Computed values

r²SCAN predicts that La$_2$MgNi$_3$As$_4$ in P$\bar{4}$m2 has a DOS at E$_F$ of 0.38 per eV per atom. r²SCAN gives Mn$_2$Ni$_9$Sb in P4/mmm a volume per atom of 11.7 Å3/atom. r2SCAN+rVV10 predicts that Sb$_4$Se$_3$S$_3$ in P2$_1$/m has a mean Bader basin volume V$_{Bader}$ of Sb of 23.1 Å3, a mean Bader basin volume V$_{Bader}$ of Se of 30.7 Å3 and a mean Bader basin volume V$_{Bader}$ of S of 26.6 Å3. r²SCAN gives Sc$_2$HfNb$_3$N$_6$ in C2/m a volume-normalized absorption cross section of a small nanosphere in water (400–700 nm) of 34 μm²/μm³ and a volume-normalized absorption cross section of a small nanosphere in water (700–1350 nm) of 3.3 μm²/μm³. r²SCAN predicts that CeIrGe in Pnma has an absorptive part ε$_2$ of the interband dielectric function averaged from 800 to 2500 nm of 37. r²SCAN gives K3Na2LiPoO6 in Cc a principal EFG component V$_{zz}$ at the Li site of 0.19 ×10²¹ V/m², a η$_Q$(Li) of 0.75, a modulus of the lithium nuclear quadrupole coupling e²Qq/h of 0.183 MHz, a highest nuclear quadrupole resonance frequency of lithium of 0.100 MHz, a principal EFG component V$_{zz}$ at the Po site of -10.7 ×10²¹ V/m² and a η$_Q$(Po) of 0.58. r2SCAN+rVV10 predicts that Pb$_2$In$_3$PaTe$_6$ in C2/m has a principal EFG component V$_{zz}$ at the Pb site of -4.22 ×10²¹ V/m² and a η$_Q$(Pb) of 0.56. r2SCAN+rVV10 gives Rb$_2$DyAcSe$_4$ in P2/m a volume per atom of 33.0 Å3/atom. r2SCAN+rVV10 shifted to the HSE06 gap predicts that S in Cc has a RI at 589 nm (along b) of 2.09, a n (λ = 589 nm, E at 5° to a) of 2.22 and an index of refraction at 589 nm almost perpendicular to the ab-plane of 2.50. As measured, S (α, orthorhombic, Fddd) has a refractive index of 2.0377 (at 589 nm, orthorhombic). r2SCAN shifted to the HSE06 gap gives CuScSnSe$_3$ in P2$_1$/m a calculated absorption threshold measured from the band-gap energy of 0.64 eV, a direct absorption onset at α = 10 μm⁻¹ of 2.58 eV, an absorption coefficient at 589 nm from direct transitions of 1.9 per μm and an ideal solar cell efficiency η (thickness L = 0.5 μm, direct absorption) of 14.6 %. r²SCAN predicts that TiTcBe4 in F-43m has a mean Bader basin volume V$_{Bader}$ of Ti of 9.4 Å3, a mean Bader basin volume V$_{Bader}$ of Tc of 23.8 Å3 and a mean Bader basin volume V$_{Bader}$ of Be of 6.4 Å3. r2SCAN + spin-orbit coupling predicts that C$_{12}$H$_{14}$CaN$_8$ in P2$_1$/c has a valence-band spin splitting Δ$_v$ of 0.00 meV, a valence-band spin-splitting constant of 0.00 eV Å, a SOC-induced conduction-band spin splitting of 0.00 meV and a linear spin-splitting coefficient of the conduction band of 0.00 eV Å. r²SCAN predicts that Sc5SnSe4 in I4/m has a bare Drude plasma energy of 4.19 eV, a minimum unscreened ħω_p over polarizations of 4.02 eV, a lowest plasmon energy ħω_pl of 17.67 eV, an opaque-surface solar absorptance α$_{sol}$ of 54 %, a fraction of daylight transmitted by a 10-nm-thick film of 40 % and a width of the hyperbolic region of 0.00 eV. r2SCAN+U gives CuPdP$_2$O$_7$ in C2/c a μ_0M_s of 0.087 T. r²SCAN gives LaIrPt in P-6m2 a lightness in the CIE L*a*b* color space of 80, an a* value of 2, a b* (CIELAB color) of 0.00 and a CIELAB chroma C* of 2. r²SCAN gives MoCo$_3$Ga$_2$ in P4/mmm a second-order elastic constant C$_{11}$ of 271 GPa, a second-order elastic constant C$_{12}$ of 85.0 GPa, a second-order elastic constant C$_{13}$ of 150 GPa, a second-order elastic constant C$_{33}$ of 253 GPa, a second-order elastic constant C$_{44}$ of 142 GPa and a second-order elastic constant C$_{66}$ of 113 GPa. r²SCAN gives HfZr$_2$Co$_2$ in P4/mbm a DOS at E$_F$ of 1.11 per eV per atom. r2SCAN+rVV10 gives AgSb$_2$Se$_4$ in C2/m a DOS at the Fermi level (SOC included) of 0.35 per eV per atom. r²SCAN gives Na$_3$AsSO$_3$·7H$_2$O in P2$_1$ a volume per atom of 10.0 Å3/atom. As measured, it has a volume of 10.14 Å³/atom (diffraction). r2SCAN+rVV10 gives MgRhF$_6$ in C2/m an effective mass of electrons of 21.00 m0. r²SCAN gives Pd16Se7 in I-43m a formation energy of -0.23 eV per atom. r²SCAN gives NpMnCoP$_2$ in I$\bar{4}$m2 a DOS at the Fermi level (SOC included) of 0.52 per eV per atom. r²SCAN gives PbCr$_5$S$_8$ in C2/m a magnitude of m$_s$(Cr) with SOC of 2.70 Bohr magnetons. r²SCAN gives Hf$_6$MoSb$_2$ in P$\bar{6}$2m a modulus of the antimony nuclear quadrupole coupling e²Qq/h of 18.7 MHz and a highest nuclear quadrupole resonance frequency of antimony of 5.62 MHz. HSE predicts that Li$_4$Fe$_2$SiO$_7$ in P$\bar{1}$ has a calculated E$_g$^dir of 3.55 eV. r²SCAN gives LiErS$_2$ in R$\bar{3}$m (remark: 4f levels left out) an E$_{hull}$ of 0.0 meV per atom and a density of 4.97 g cm⁻³. HSE gives C$_{26}$H$_{46}$Si$_2$ in P$\bar{1}$ a calculated band-gap energy of 6.25 eV. r²SCAN predicts that Hf3TiZn4 in P4/mmm has a hafnium 5d occupation number per atom of 3.6, a centroid of the occupied Hf 5d PDOS (E$_F$ = 0) of -1.98 eV, a titanium 3d occupation number per atom of 3.2, a centroid of the occupied Ti 3d PDOS (E$_F$ = 0) of -1.43 eV, a zinc 3d occupation number per atom of 9.9 and a centroid of the occupied Zn 3d PDOS (E$_F$ = 0) of -7.42 eV. r²SCAN predicts that K$_5$AmO$_6$ in C2/m has a volume per atom of 17.8 Å3/atom. r2SCAN+rVV10 predicts that K$_2$MgHfTe$_4$ in P2/m has a calculated E$_g$^dir of 0.69 eV and a calculated band gap including spin-orbit coupling of 0.43 eV. r2SCAN + spin-orbit coupling gives Sr(BF$_4$)F in C2/c a valence-band spin splitting Δ$_v$ of 0.00 meV, a valence-band spin-splitting constant of 0.00 eV Å, a SOC-induced conduction-band spin splitting of 0.00 meV and a linear spin-splitting coefficient of the conduction band of 0.00 eV Å. r²SCAN predicts that Rh$_5$Zn$_4$In in P4/mmm has a principal EFG component V$_{zz}$ at the In site of -0.90 ×10²¹ V/m², a η$_Q$(In) of 0.00, a modulus of the indium nuclear quadrupole coupling e²Qq/h of 16.8 MHz and a highest nuclear quadrupole resonance frequency of indium of 2.80 MHz.